Simulation summary

Within r2SCAN+D4, ThTe2I2 [C2/m] is found to have an average volume per atom of 41.0 Å3/atom. When ThTe2I2 (C2/m) is measured, the volume is 39.44 Å³/atom (diffraction).
Within r2SCAN, CuRhH2 [P3m1, trigonal] is found to have an average volume per atom of 8.2 Å3/atom.
PbKHS2 [R3m, rhombohedral] was studied in r2SCAN+rVV10, where its average volume per atom equals 24.1 Å3/atom.
niobium(V) bromide (NbBr5) [P-1, triclinic] was studied in r2SCAN+rVV10, where its average volume per atom equals 30.6 Å3/atom. When it is measured, the volume is 30.28 Å³/atom (215 K, diffraction).